Simulation summary

formula, space group, case, theory, remark, result, lab value
Y2Se2Te, Immm, -, DFT-LDA, -, lowest q = 0 optical phonon frequency ν_opt (minus sign if imaginary) 35.73 cm-1, -
SrCaPd₂Ga₂, No. 164, -, HSE06 hybrid DFT, -, lowest q = 0 optical phonon frequency ν_opt (minus sign if imaginary) 65.94 cm-1, -
As₂S₂Se, No. 166, -, SG4, doubtful, "direction-averaged optical dielectric constant 22.84; n_avg (long-wavelength limit, mean over directions) 4.779", As2S2Se (amorphous): refractive index 2.55 (at 1550 nm)
Ag₂SiSe₃, No. 36, -, PET-OMAD-S (machine-learned potential), -, E_f -0.22 eV atom⁻¹, -
AgPSe, No. 62, -, PET-MAD-S 1.6 (machine-learned potential), -, volume per atom 22.9 Å3/atom, -
LiSrP, P-6m2, -, r2SCAN meta-GGA, -, "average κL at 300 K 4.231 W m-1 K-1; in-plane (⊥ c) lattice thermal conductivity at 300 K 4.074 W m-1 K-1; lattice thermal conductivity κL along c at 300 K 4.546 W m-1 K-1; isotopically pure lattice thermal conductivity κ_pure at 300 K, averaged over x, y and z 4.261 W m-1 K-1", -
Ti₂W₃S₄Se₆, No. 156, -, HSE06 hybrid DFT, -, theoretical bandgap energy 0.00 eV, -
La₂TeSeHF, No. 44, -, r2SCAN meta-GGA, -, volume per atom 22.2 Å3/atom, -
Ga₂Al₄P₃As₃, No. 115, -, DFT (PBEsol), -, "c13 58.22 GPa; c33 118.3 GPa; c44 56.57 GPa; νH 0.263; empirically estimated Vickers hardness 6.678 GPa; speed of sound (longitudinal, polycrystalline) 6.152 km s⁻¹", -
Ti₂WIn, No. 123, +3% strain applied along the [110] axis, PET-OMat-S (machine-learned potential), -, strain energy Es 9.398 meV atom⁻¹; σ_uniaxial (tensile > 0) 5.620 GPa, -
V₃Re₅, No. 123, -, r²SCAN+rVV10+SOC, -, E_f -0.27 eV atom⁻¹, -
AlB₄N₅, No. 119, -2% strain applied along the [110] axis, r2SCAN meta-GGA, -, strain energy Es 4.672 meV atom⁻¹; σ_uniaxial (tensile > 0) -10.66 GPa, -
AgInSO₅, No. 15, -, HSE06+BSE, -, Eb (lowest direct exciton) 0.670 eV; refractive index at λ = 589 nm from the Bethe–Salpeter equation 1.858, -
MnFe2Si, Fm-3m, +0.75% uniaxial strain along [001], DFT (PBEsol), without LO-TO splitting, ω_max(Γ) 350 cm-1, -
MoCo₂, No. 227, -, r²SCAN+rVV10, -, volume per atom 12.2 Å3/atom, -
FeGaSi, No. 216, -, PET-OMat-S (machine-learned potential), without LO-TO splitting, ω_max(Γ) 285 cm-1, -
Ta3V, Cmcm, -, DFT (PBEsol), -, DOS near EF (about ±0.2 eV) 1.434 states/eV per atom, -
orthorhombic LaGaO3, Pnma, -, r2SCAN meta-GGA, -, a 5.501 Å; b 7.783 Å; c 5.522 Å; mass per unit volume 7.210 g/cm³; average nearest-neighbor distance ⟨dNN⟩ 2.066 Å; minimum distance from Ga to its nearest neighbors 1.977 Å, "a = 5.492 Å (295 K, diffraction, on the paper's own axes), density 7.208 g/cm³ (perovskite, from unit-cell volume)"
Sn2CGe, P-4m2, -, DFT (PBEsol), -, volume per atom 21.6 Å3/atom, -
Ca2GeAl, Cmcm, -, r²SCAN+D3(BJ)-ATM, -, DOS near EF (about ±0.2 eV) 0.467 states/eV per atom, -
Zn4Se3Te, Pmm2, -, PBE0-1/3, -, theoretical Eg (direct) 3.257 eV, -
Ni₂CuIn₃, No. 164, -, PET-OMat-S (machine-learned potential), without LO-TO splitting, ω_max(Γ) 172 cm-1, -
Bi₂O₂S, No. 164, +2% isotropic strain within the (0001) plane, r2SCAN meta-GGA, without LO-TO splitting, ω_max(Γ) 393 cm-1, -
BaPbI, No. 166, +3% strain applied along the [112̄0] axis, r²SCAN+D3(BJ), without LO-TO splitting, ω_max(Γ) 118 cm-1, -